Calculated properties

vdW-DF2 gives ZnMg3Se4 in P-43m, no. 215 an average volume per atom of 27 Å³ per atom.

PBEsol gives Ta2AsP in Pmm2, no. 25 (superlattice, 2/2 stacking) an average volume per atom of 16 Å³ per atom.

PBEsol gives Hf3Zr3CN in P3 (1 + 1 superlattice) an average volume per atom of 18 Å³ per atom.

MACE-MPA-0 (machine-learned potential) predicts that HfFeIr2Co2Al2 in P-4m2 has an average volume per atom of 14 Å³ per atom.

HSE06 predicts that Ga8La2MgCa in P-4m2, no. 115 (superlattice, 1/1 stacking) has an average volume per atom of 21 Å³ per atom.

PBEsol predicts that Ga2Pu in P6/mmm, no. 191 has an average volume per atom of 19 Å³ per atom.

PET-MAD-S 1.6 (machine-learned potential) gives CMo2 in P-3m1, no. 164 an average volume per atom of 13 Å³ per atom.

r2SCAN predicts that Ba2KCsSb2 in P-6m2, no. 187 (superlattice, 2/2 stacking) has an average volume per atom of 41 Å³ per atom.

r2SCAN predicts that WMo in P4/mmm, no. 123 (superlattice, 3/3 stacking) has an average volume per atom of 16 Å³ per atom.

r2SCAN+rVV10 gives CsCl-type InRh an average volume per atom of 16 Å³ per atom. As measured, it has a volume of 16.32 Å³/atom (diffraction).

HSE06 predicts that Ga2Hf4BC in R3m, no. 160 (superlattice, 1/1 stacking) has an average volume per atom of 17 Å³ per atom.

PET-OMat-S (machine-learned potential) predicts that Ni3Pt2Pd2Mn in P4/nmm, no. 129 (superlattice, 2/2 stacking) has an average volume per atom of 14 Å³ per atom.

PBEsol gives ZnFeZr2 in P4/mmm, no. 123 an average volume per atom of 17 Å³ per atom.

BEEF-vdW gives PtIrCo4Ti2 in P4/mmm, no. 123 (superlattice, 1/1 stacking) an average volume per atom of 13 Å³ per atom.

r2SCAN gives B19 AuTi martensite an average volume per atom of 17 Å³ per atom. When AuTi (Pm-3m) is measured, the volume is 17.23 Å³/atom (diffraction).

LDA gives CrMn in Pm-3m, no. 221 (superlattice, 1/1 stacking) an average volume per atom of 10 Å³ per atom.

PBEsol gives Pd2Pt2WMo in Pmm2, no. 25 (superlattice, 2/2 stacking) an average volume per atom of 15 Å³ per atom.

PET-OMAD-S (machine-learned potential) gives Ir4CaSr2Ba in Pm, no. 6 (superlattice, 2/2 stacking) an average volume per atom of 27 Å³ per atom.

PET-OMAD-S (machine-learned potential) gives MoReVNbB4 in Cm, no. 8 (superlattice, 1/1 stacking) an average volume per atom of 10 Å³ per atom.

r2SCAN predicts that zircon-type VDyO4 has an average volume per atom of 13 Å³ per atom. Experiment gives it a volume of 13.42 Å³/atom (diffraction).

PBEsol predicts that SnIn in P4/nmm, no. 129 (superlattice, 4/4 stacking) has an average volume per atom of 26 Å³ per atom.

r2SCAN gives MoCrP2 in P-3m1, no. 164 (superlattice, 1/1 stacking) an average volume per atom of 13 Å³ per atom.

MACE-MPA-0 (machine-learned potential) predicts that LaIr2AsSi in I4mm has an average volume per atom of 18 Å³ per atom.

PET-OMAD-S (machine-learned potential) gives SrAuPb2 in Cmcm an average volume per atom of 30 Å³ per atom.